First-principles data

Crystal; Space group; System; Functional; Volume [Å³ per atom]; expt.
N7Nb2Ta2Ti3; R3m; -; PET-OMAD-S (machine-learned potential); 10.0; -
F3Sc; Pnma; -; PET-OMAD-S (machine-learned potential); 10.6; F3Sc (Pm-3m): volume 16.15 Å³/atom (300 K, diffraction)
cubic spinel CoFe2O4; -; -; MACE-MPA-0 (machine-learned potential); 11.4; -
LaO6Sr2Ta; Pmm2; -; WC; 16.9; -
HfO8Ti3; Cm; -2% biaxial strain in the (100) plane; PBEsol; 12.3; -
AsBa4Bi2PZn2; Cm; -1.5% biaxial strain in the (001) plane; PET-OMat-S+D3(BJ) (machine-learned potential); 32.5; -
AuPd; R-3m; -; PET-OMat-S (machine-learned potential); 16.6; -
MoN2Zr; P-3m1; -; PBEsol; 10.9; -